* Mg2Ga2SeS4 (space group P-3m1): evGW0 computed band gap 2.21 eV
* (10-1)-oriented CuMn2O5 surface (space group C2/c): r2SCAN+U+rVV10 γ_surf 1.28 J m-2
* TiGeSi (space group Cmcm), (010) surface: r2SCAN meta-GGA work function 4.17 eV
* K2Hf3Se6 (space group C2/m): r2SCAN meta-GGA rigidity modulus 26 GPa, elastic modulus (E) 64 GPa
* rock salt silver fluoride: HSE06 hybrid DFT computed direct gap Eg^dir 3.05 eV; vs measured: smallest direct gap 4.63 eV (single crystal, direct transition at zone centre)
* Sr3Ni4As4 (space group Immm): r2SCAN+rVV10 bulk modulus 84 GPa
* TiAuAl2 (space group P4/mmm), (101) surface: r2SCAN meta-GGA work function 4.27 eV
* (210)-oriented TiNiGe surface (space group Pnma): RPBE RPBE adsorption energy of C 2.21 eV
* ScV3O9 (space group P2_1/m): r2SCAN+rVV10 magnetic moment per atom 0.00 μB/atom
* Ag8BiGa7O16 (space group C2/m): r2SCANh atomic volume 12.5 Å³/atom
* Pd3Pt2Sb (space group Cmmm): r2SCAN meta-GGA mass density 14.54 g/cm3, ΔE vs. competing phases 28 meV/atom, E_coh per atom 4.62 eV per atom, total DOS at the Fermi energy 0.63 per eV per atom
* Sr5Cr3O12F (space group P6_3): r2SCAN+U mass density 4.19 g/cm3, ΔE vs. competing phases -21 meV/atom
* Zr4BN (space group Imma): r2SCAN meta-GGA crystal elongation from the Wulff construction 1.02, equilibrium crystal shape (ECS) flatness 1.123, Wulff area fraction of the main facet family 45 %, weighted surface energy of the Wulff shape 1.86 J m-2, formation energy of a 5-nanometer particle -0.634 eV per atom, sphericity of the Wulff shape 0.90
* (11-21)-oriented GdNiZn surface (space group P-62m): r2SCAN meta-GGA r2SCAN-calculated adsorption energy E_ads for OH -2.02 eV, r2SCAN-calculated adsorption energy E_ads for OOH 1.94 eV, adsorption energy of OH relative to that of OOH at the r²SCAN level -3.952 eV
* Ca16MnSn15O48 (space group P-1): r2SCANh ΔEf -2.50 eV per atom
* Tl2TeS4 (space group C2/m): r2SCAN+rVV10 bulk modulus 30 GPa
* TiSn2O4 (space group P4_2/mbc): r2SCANh computed direct gap Eg^dir 1.91 eV, computed E_gap with SO coupling 1.86 eV, mass density 5.42 g/cm3, ΔE vs. competing phases 38 meV/atom; vs measured: band gap 1.5 eV (powder, surface photovoltage spectroscopy), optical gap 1.5 eV (roughly, the onset of the photovoltage, at an unstated temperature, by surface photovoltage spectroscopy, on a powder)
* (001)-oriented HfZr2O surface (space group Pnna): r2SCAN meta-GGA work function 3.00 eV
* monoclinic Y2MoO6, Ta_Y: the study of a defect in HSE06 (with r2SCAN's lattice and size correction) depth of the deepest CTL from the closest band edge (HSE06 hybrid functional) 0.82 eV
* Mg4HgS5 (space group I-4): HSE06 hybrid DFT computed direct gap Eg^dir 3.43 eV, mass density 3.27 g/cm3, ΔE vs. competing phases 17 meV/atom
* MgPt2Al (space group Fm-3m): r2SCAN meta-GGA ΔEf -0.97 eV per atom
* Mn3Al2B2 (space group Cmmm): r2SCAN meta-GGA mass density 5.21 g/cm3, ΔE vs. competing phases 31 meV/atom, E_coh per atom 4.52 eV per atom, total DOS at the Fermi energy 0.38 per eV per atom
* Bi2GeS4 (space group R-3m), H_i: r2SCAN+rVV10, against HSE06's band edges distance of the deepest charge transition level from the closer band edge 0.01 eV, donor ionization energy 0.01 eV, EA − EV 1.22 eV, H⁺ interstitial formation energy at the valence band edge 0.08 eV
* orthorhombic perovskite ScVO3: r2SCAN+U OH* binding free energy ΔG_OH -0.95 eV, oxygen evolution overpotential η 1.60 V, ΔG(OH* → O*) 0.55 eV